1. Pd2HfTaSe6 (Cm, monoclinic): r²SCAN+rVV10 mean atomic volume 23 A^3/atom
2. ZnFe2S4 (Ama2, orthorhombic): hybrid DFT (HSE06) calculated electronic band gap 1.5 eV
3. Sr2ScO3 (I4mm, tetragonal): DFT (r2SCAN) (remark: the magnetic order is undecided) magnetic moment per atom 0.2 μ_B/atom
4. Mn5Si3C (P6_3/mcm, hexagonal): DFT (r2SCAN) E_f -0.2 eV per atom
5. beryllium oxide (BeO) (Pa-3, cubic): DFT (r2SCAN) volumetric mass density 3.08 g/cc, energy above the convex hull of competing phases 376 meV per atom, atomisation energy per atom 5.92 eV per atom; vs expt.: BeO (P63mc): cohesive energy = 6.07 eV per atom (atomization enthalpy at 298 K, from measured heats, thermochemical cycle); BeO (α, P63mc): density = 3.01 g/cm³
6. BiAuHfTe4 (Cm, monoclinic), no spin: r²SCAN+rVV10 mean atomic volume 32 A^3/atom
7. Sc3GaO4 (P-3): PET-MAD, harmonic, on a structure that the potential relaxed and DFT didn't frequency of the softest zone-centre optic mode with a machine-learning interatomic potential (negative when imaginary) -26 cm-1, ML-potential frequency of the top Gamma-point phonon excluding the LO shift 691 cm-1, lowest vibrational wavenumber among modes that double the unit cell (machine-learned force field, negative when imaginary) -26 cm-1, most negative phonon frequency (MLIP, 0 if no imaginary modes) -26 cm-1, upper limit of the phonon spectrum predicted by an ML potential 691 cm-1
8. Zr2TiN2 (C2/m, monoclinic): DFT (r2SCAN) G 123 GPa, Young modulus 306 GPa
9. Re3HSe4 (C2/m, monoclinic), (001)-oriented surface: r²SCAN+rVV10 surface formation energy 0.5 J/m^2
10. Mo3Te4 (R-3), no spin: r²SCAN+rVV10 mean atomic volume 26 A^3/atom; vs expt.: Mo3Te4 (R-3): volume = 24.94 Å³/atom (293 K, diffraction)
11. Sc3ZrIr4BiSb3 (P-43m): DFT (r2SCAN) E_f -0.9 eV per atom
12. Ti2TaVN6 (P4mm), no spin: DFT (r2SCAN) volumetric mass density 4.80 g/cc, atomisation energy per atom 6.33 eV per atom